Computed values

Formula	Space group	System	lab value	Functional	Remark	Result
Cs2MgPb	Cmcm	neutral Pb-on-Mg antisite, 32-atom cell	-	HSE06	-	calculated widest gap near the Fermi level 0.298 eV
Cu3PS4	Pmn2_1	sulfur-site bismuth (Bi_{S}) (site 2 of 3), 1 of 16 replaced	-	HSE06	-	calculated widest gap near the Fermi level 0.777 eV; calculated gap between filled and empty levels 0.000 eV
zinc tantalum oxide (Zn3Ta2O8)	C2/c	tantalum-site lanthanum (La_{Ta}), 1 of 4 replaced	undoped Zn3Ta2O8 (C2/c): band gap = 4.5 eV (powder, UV-Vis diffuse reflectance)	HSE06	doubtful: a hybrid seldom loses a moment, so this one has probably kept a false state from its start	calculated widest gap near the Fermi level 2.847 eV; calculated gap between filled and empty levels 1.980 eV; net spin moment of the cell 0.000 μB; largest spin moment on one atom 0.805 μB
manganese vanadium zirconium oxide (MnV2ZrO6)	R3	vanadium-site magnesium (Mg_{V}) (site 1 of 2), 1 of 8 replaced	-	PBEsol	-	calculated widest gap near the Fermi level 0.258 eV; calculated gap between filled and empty levels 0.000 eV
Ga2SSe2	Cm	-	-	DD-r²SCANH	-	calculated widest gap near the Fermi level 1.799 eV; calculated gap between filled and empty levels 1.799 eV
Zn4STe3	Cm	-	-	HSE06	-	calculated widest gap near the Fermi level 1.784 eV; calculated gap between filled and empty levels 1.784 eV
Sn2As2Se5	P-3m1	tin-site copper (Cu_{Sn}), 1 of 8 replaced	-	GAM	-	calculated widest gap near the Fermi level 0.342 eV; calculated gap between filled and empty levels 0.000 eV
alpha-CdP2	-	phosphorus-site lithium (Li_{P}) (site 1 of 2), 1 of 16 replaced	undoped CdP2 (phase not stated): band gap = 1.93 eV (approximate)	HSE06	-	calculated widest gap near the Fermi level 1.514 eV; calculated gap between filled and empty levels 1.514 eV
CoCNO2H5Cl2	C2/c	neutral hydrogen vacancy (V_{H}) (site 2 of 3), 48-atom simulation cell	-	HSE06	-	calculated widest gap near the Fermi level 3.394 eV; calculated gap between filled and empty levels 0.645 eV; net spin moment of the cell 13 μB; largest spin moment on one atom 2.674 μB
magnesium palladium oxide (Mg2PdO4)	Cmmm	oxygen-site sulfur (S_{O}) (4-fold site), 12.5% S doping	-	DD-RSH-CAM	-	calculated widest gap near the Fermi level 3.316 eV; calculated gap between filled and empty levels 3.316 eV
Ge3Si2C3	Fmm2	neutral carbon antisite on the germanium site (C_{Ge}) (next to 2 Ge and 2 Si), 40-atom simulation cell	-	DD-RSH-CAM	-	calculated widest gap near the Fermi level 1.049 eV; calculated gap between filled and empty levels 1.049 eV
lanthanum molybdenum oxide (La2MoO6)	P2_1/c	molybdenum-site chromium (Cr_{Mo}), 1 of 4 replaced	undoped La2MoO6 (I-42m): band gap = 3.65 eV (powder, absorption edge from reflection spectrum)	r²SCAN+rVV10	doubtful	calculated widest gap near the Fermi level 1.286 eV
Mg2Pb2Se3Te	P1	neutral magnesium vacancy (V_{Mg}) (next to 5 Se and 1 Te), 32-atom simulation cell	-	PBEsol	-	calculated widest gap near the Fermi level 0.867 eV; calculated gap between filled and empty levels 0.000 eV
mercury zinc sulfide (HgZn3S4)	P-43m	sulfur-site bromine (Br_{S}), 1 of 16 replaced	-	optPBE-vdW	-	calculated widest gap near the Fermi level 1.224 eV; calculated gap between filled and empty levels 0.000 eV
In2Ga2P3As	Pm	neutral arsenic antisite on the phosphorus site (As_{P}) (site 2 of 6), 32-atom simulation cell	-	HSE12	-	calculated widest gap near the Fermi level 1.537 eV; calculated gap between filled and empty levels 1.537 eV
Pb2SO4F2	C2/c	fluorine-site chlorine (Cl_{F}), 1 of 8 replaced	-	HSE06	-	calculated widest gap near the Fermi level 5.000 eV; calculated gap between filled and empty levels 5.000 eV
Ca5As4P4	C2/m	-	-	HSE06	-	calculated widest gap near the Fermi level 1.675 eV; calculated gap between filled and empty levels 1.675 eV
alpha-Ga2O3	-	gallium-site bismuth (Bi_{Ga}), 1 of 16 replaced	undoped Ga2O3 (α, corundum, R-3c): band gap = 5.1 eV	HSE06	-	calculated widest gap near the Fermi level 2.962 eV; calculated gap between filled and empty levels 2.962 eV
CdIn2O4	I41/amd	Mg substituting for Cd, 1 in 4	-	HISS	-	calculated widest gap near the Fermi level 3.811 eV; calculated gap between filled and empty levels 3.811 eV
Al2SnWO8	Cm	Sb substituting for Sn, 1 in 4	-	HSE06	-	calculated widest gap near the Fermi level 2.211 eV; calculated gap between filled and empty levels 1.270 eV; net spin moment of the cell 1 μB; largest spin moment on one atom 0.426 μB
InGa3Te3S	P3m1	-	-	PBE0	-	calculated widest gap near the Fermi level 1.517 eV; calculated gap between filled and empty levels 1.517 eV
Cd5ZnS2Se4	P31m	-	-	PBEsol	-	calculated widest gap near the Fermi level 0.790 eV; calculated gap between filled and empty levels 0.790 eV
Hg3AsS4Br	P6_3mc	mercury-site thallium (Tl_{Hg}), 1 of 12 replaced	undoped Hg3AsS4Br (P63mc): band gap = 2.43 eV (optical absorption)	r²SCAN+D4	-	calculated widest gap near the Fermi level 0.656 eV; calculated gap between filled and empty levels 0.000 eV
β-HgB4O7	-	mercury-site aluminum (Al_{Hg}), 1 of 4 replaced	-	PBEsol	-	calculated widest gap near the Fermi level 2.257 eV; calculated gap between filled and empty levels 0.000 eV
sodium lithium rhodium hydride (Na2LiRhH6)	Fm-3m	lithium-site magnesium (Mg_{Li}), 1 of 4 replaced	-	HSE06	-	calculated widest gap near the Fermi level 2.734 eV; calculated gap between filled and empty levels 0.000 eV
Ga3TeSeS	-	gallium-site aluminum (Al_{Ga}) (next to 1 Ga, 1 S and 2 Te) in a sheet, 5.56% Al doping	-	r2SCAN	-	calculated widest gap near the Fermi level 1.913 eV; calculated gap between filled and empty levels 1.913 eV
Sn2PtS5Se	-	neutral sulfur vacancy (V_{S}) (site 3 of 5) in a sheet, 27-atom simulation cell	-	HSE06	-	calculated widest gap near the Fermi level 1.751 eV; calculated gap between filled and empty levels 1.751 eV
CrVO4-type InPO4	Cmcm	indium-site germanium (Ge_{In}), 1 of 6 replaced	undoped InPO4 (Cmcm): band gap = 3.8 eV	DD-PBE0	-	calculated widest gap near the Fermi level 2.380 eV; calculated gap between filled and empty levels 2.329 eV; net spin moment of the cell 1 μB; largest spin moment on one atom 0.307 μB
MgCd2ZnSe4	Pm	neutral Zn-on-Mg antisite, 32-atom cell	-	HSE06	-	calculated widest gap near the Fermi level 1.971 eV; calculated gap between filled and empty levels 1.971 eV
Cd2Zn4S5Se	Pm	cadmium-site gallium (Ga_{Cd}) (next to 3 S and 1 Se), 1 of 4 replaced	-	PBEsol	-	calculated widest gap near the Fermi level 1.108 eV; calculated gap between filled and empty levels 0.000 eV
Ag3PS4	Pmn2_1	phosphorus-site carbon (C_{P}), 1 of 4 replaced	undoped Ag3PS4 (Pmn21): band gap = 2.43 eV (powder, diffuse reflectance)	optB88-vdW	-	calculated widest gap near the Fermi level 0.978 eV; calculated gap between filled and empty levels 0.000 eV
copper zinc oxide (Cu2ZnO4)	C2/c	neutral zinc antisite on the copper site (Zn_{Cu}), 28-atom simulation cell	-	HSE06	-	calculated widest gap near the Fermi level 1.246 eV; calculated gap between filled and empty levels 1.246 eV; net spin moment of the cell 1 μB; largest spin moment on one atom 0.200 μB